Calculations on Sb2Te3 (space group R-3m) with PBE+D3 yield an average volume per atom of 32.7 Å³ per atom. Measurements on it find a volume of 31.24 Å³/atom (diffraction).
With PBEsol, we obtain for hafnium niobium oxide (HfNbO4) (space group I41/amd) an average volume per atom of 10.4 Å³ per atom.
Calculations on diamond-cubic Ge (space group Fd-3m) with PBE+D3 yield an average volume per atom of 23.7 Å³ per atom. Experiment gives it a volume of 22.63 Å³/atom (298 K, diffraction).
With MACE-MPA-0 (machine-learned potential), we obtain for Co2IrNi4PtSi8 (space group Cm) an average volume per atom of 12.7 Å³ per atom.
Calculations on 2H-Te2W (space group P63/mmc) with rev-vdW-DF2 yield an average volume per atom of 25.7 Å³ per atom.
Calculations on AlCSiTa (space group R3m) with PET-OMat-S (machine-learned potential) yield an average volume per atom of 13.4 Å³ per atom.
With AM05, we obtain for Al5AsP4 (space group Cm) an average volume per atom of 21.0 Å³ per atom.
Calculations on ordered InAs0.8Sb0.2 (space group R3m) with PBEsol yield an average volume per atom of 29.5 Å³ per atom.